Simulation summary

Task: estimate the DD-RSH-CAM with spin-orbit coupling result for MnRhTe2Zr2 (space group P-4m2, no. 115).
Answer: calculated band gap 0.75 eV

Task: estimate the DFT-HSE06 result for K2O12Sc3TlZn6 (space group C2/m, no. 12).
Answer: calculated band gap 3.75 eV

Q: What does DFT-HSE06 give for BiInSe (space group Pnma, no. 62)?
A: The calculated band gap is 1.02 eV.

Q: What does DFT-HSE06 give for Ge6Sn17 (space group I-43m, no. 217)?
A: The calculated band gap is 1.13 eV.

As measured, FeNbO4 (phase not stated) has an optical gap of 2.05 eV (indirect, photoelectrolysis quantum efficiency).
Task: estimate the r2SCAN+U result for FeNbO4 (space group Pmmn, no. 59).
Answer: calculated band gap 2.43 eV

Task: estimate the r2SCAN+U result for Cu2La2O5 (space group Pbam, no. 55).
Answer: calculated band gap 1.57 eV

Task: estimate the DFT-r2SCAN result for O5Sc2Zn2 (space group R3m, no. 160).
Answer: calculated band gap 3.04 eV

Measurements on P2Pd (C2/c) find a band gap of 0.65 eV.
Q: What does DFT-HSE06 give for P2Pd (space group Cmce, no. 64)?
A: The calculated band gap is 0.00 eV.

In experiments on As2MgSi (I-42d), the band gap is 1.83 eV.
Q: What does DFT-HSE06 give for As2MgSi (space group C222, no. 21)?
A: The calculated band gap is 1.58 eV.

As measured, In2Se3 (phase not stated) has a band gap of 1.3 eV (indirect, bulk).
Task: estimate the optB86b-vdW result for In2Se3 (space group P63mc, no. 186).
Answer: calculated band gap 0.10 eV

Q: What does DFT-HSE06 give for NaSe2Ta (space group P63/mmc, no. 194)?
A: The calculated band gap is 0.91 eV.

Task: estimate the DFT-r2SCAN result for Mo3Si3Tc2 (space group P63/mcm, no. 193).
Answer: calculated band gap 0.00 eV

Task: estimate the DFT-HSE06 result for Be3P2Se2 (space group I41/amd, no. 141).
Answer: calculated band gap 0.95 eV

Measurements on Ca2N8Si5 (Cc) find a band gap of 4.96 eV (monoclinic, powder, diffuse reflection spectroscopy).
Task: estimate the DFT-HSE06 result for Ca2N8Si5 (space group Cc, no. 9).
Answer: calculated band gap 4.67 eV

Experiment gives S3Sc2 (Fddd) a band gap of 2.53 eV (powder, diffuse reflection spectroscopy).
Task: estimate the DFT-HSE06 result for S3Sc2 (space group P63/m, no. 176).
Answer: calculated band gap 2.02 eV

Q: What does DFT-r2SCAN give for Br5Cu2In6O5 (space group Pmmn, no. 59)?
A: The calculated band gap is 0.00 eV.

In the lab, LiGaTe2 (I-42d) shows a band gap of 2.31 eV (chalcopyrite).
Q: What does DFT-HSE06 give for chalcopyrite LiGaTe2 (space group I-42d)?
A: The calculated band gap is 2.50 eV.

Q: What does optB86b-vdW give for S6SiW2 (space group P-3m1, no. 164)?
A: The calculated band gap is 0.39 eV.

Task: estimate the DFT-HSE06 result for GaGe4ReRu2 (space group P-4n2, no. 118).
Answer: calculated band gap 1.30 eV

Task: estimate the r2SCANh result for AgCuSiTe3 (space group Cc).
Answer: calculated band gap 0.95 eV

Q: What does DFT-r2SCAN give for GaLu3N (space group Pm-3m, no. 221)?
A: The calculated band gap is 0.00 eV.

Task: estimate the r2SCAN+rVV10 result for CsRbInSb2 (space group Pnma).
Answer: calculated band gap 1.10 eV

Task: estimate the r2SCANh result for Lu2W3O12 (space group Pba2).
Answer: calculated band gap 5.58 eV

Q: What does DFT-HSE06 give for MgO6Os2 (space group P42/mnm, no. 136)?
A: The calculated band gap is 1.51 eV.